[r²SCAN0] HfSiGe2O8 (Cmmm), lattice fixed to that of HfTiGe2O8: calculated lowest direct bandgap = 4.758 eV
[HSE12s] Al4In3P4As3 (R3m): calculated lowest direct bandgap = 1.564 eV
[r²SCAN+D4] wurtzite cadmium(II) oxide, +4.5% equibiaxial strain in (10-10), other strain components zero (remark: doubtful: the gap is so narrow that the bands may be crossed or inverted): calculated lowest direct bandgap = 0.138 eV [experimental value: CdO (Fm-3m): smallest direct gap = 2.29 eV (polycrystal, Burstein-shifted, degenerate n-type, 0.9-1.6e20 electrons per cm3, photocurrent quantum-yield spectra)]
[r²SCAN+SOC] SiGe2 (P-3m1): calculated lowest direct bandgap = 0.954 eV
[r²SCAN] ordered In0.4Al0.6N (R3m), at 10 GPa: calculated lowest direct bandgap = 1.484 eV
[r²SCANh] gold(III) phosphate (I-4): calculated lowest direct bandgap = 3.202 eV
[SCAN0] TaLiNaCsS4 (I-4), at 3 GPa: calculated lowest direct bandgap = 4.603 eV
[PBEsol] ordered Mg0.5Zn0.5O (P4/nmm), ε_biax = -1% in the (001) plane: calculated lowest direct bandgap = 3.068 eV [experimental value: Mg0.5Zn0.5O (alloy, P63mc): band gap = 4.5 eV (film)]
[DD-RSH-CAM+SOC] BClBrI (P2_1/m): calculated lowest direct bandgap = 6.511 eV
[DD-PBE0] SnMgSe2 (P63mc), -0.8% uniaxial strain along [1-100]: calculated lowest direct bandgap = 2.134 eV
[optB86b-vdW] ordered Ga0.8Al0.2Sb (I-4): calculated lowest direct bandgap = 0.213 eV [experimental value: Ga0.8Al0.2Sb (alloy, F-43m): band gap = 0.94 eV (300 K, cast ingot, p-type 8.6e17 to 2.8e18 cm-3, optical)]
[HSE06] Zn3PI3 (Pm), -3.6% uniaxial strain along [100], other dimensions held: calculated lowest direct bandgap = 3.030 eV
[r²SCAN+D3(BJ)] InGaAlAs3 (P3m1), -1.5% uniaxial strain along [0001]: calculated lowest direct bandgap = 0.754 eV
[HSE06+D3(BJ)] ordered TlGaSe1.5Te0.5 (R3m), ε_biax = +1.6% in the (0001) plane: calculated lowest direct bandgap = 0.348 eV, E_strained − E_unstrained = 3.822 meV atom⁻¹, avg. in-plane stress (+ = tension) = 1.343 GPa
[HSE06] CdZn2STe2 (I-4m2), +3% uniaxial strain along [001]: calculated lowest direct bandgap = 1.570 eV, E_strained − E_unstrained = 3.047 meV atom⁻¹, uniaxial stress (tension positive) = 1.222 GPa
[HSE06] BiAgSCl2 (Cmcm): calculated lowest direct bandgap = 1.993 eV